Simulation summary

When Ra3CoO5 (P63mc) is calculated with r2SCAN+U, the mass loss as O2 in the first decomposition step is 2.0 %.
When SrZn2N2 (I41/amd) is calculated with DFT-r2SCAN, the density is 5.04 g/cm³, the formation energy with respect to competing phases is 12 meV atom⁻¹ and the cohesive energy Ec is 3.28 eV atom⁻¹.
We ran r2SCAN+rVV10 on RbFeCl3 (Amm2) and found that its density is 3.38 g/cm³ and its cohesive energy Ec is 3.60 eV atom⁻¹.
We ran DFT-PBE on AlOBr (Pca21) and found that its total magnetic moment per atom is 0.0 μB/atom.
We ran r2SCAN+rVV10 on CsK2Au3Bi2 (P63/mmc) and found that its total magnetic moment per atom is 0.0 μB/atom.
When Lu2O2IBr (Pmma) is calculated with the Bethe-Salpeter equation (on r2SCAN's bands), the Bethe-Salpeter binding energy Eb of the first singlet exciton is 0.543 eV, the energy of the first bright exciton relative to the lowest singlet exciton is 13 meV, the E(first non-dark singlet) − E(S1) is 0.000 meV, the first bright exciton's total oscillator strength is 0.19 per nm³, the lowest bright exciton oscillator strength for optimally polarised light is 0.6 per nm³ and the singlet–triplet exchange splitting of the lowest exciton is 213.5 meV.
When CrVBO7 (P21) is calculated with DFT-PBE, the density is 2.34 g/cm³, the formation energy with respect to competing phases is 6 meV atom⁻¹ and the cohesive energy Ec is 5.83 eV atom⁻¹.
Experiment gives SrHgO2 (P3221) a volume of 20.14 Å³/atom (diffraction). When SrHgO2 (R-3m) is calculated with r2SCAN+rVV10, the cell volume per atom is 20 Å³/atom.
When Ti4VOs2Cu (P4/mmm) (spin-paired calculation) is calculated with DFT-r2SCAN, the ΔHf is -0.4 eV atom⁻¹.
When CrVO3 (R3c) (double counting: following, kelvin: 600) is calculated with PBEsol+DMFT at 600 K, the proportion of states on the magnetic ions at that gap's poorer edge is 72 %.
We ran DFT-r2SCAN on Ba2SrZr2O7 (C2/m) and found that its cell volume per atom is 16 Å³/atom.
We ran DFT-r2SCAN on BeB2N2 (P3m1) and found that its ΔHf is -0.7 eV atom⁻¹.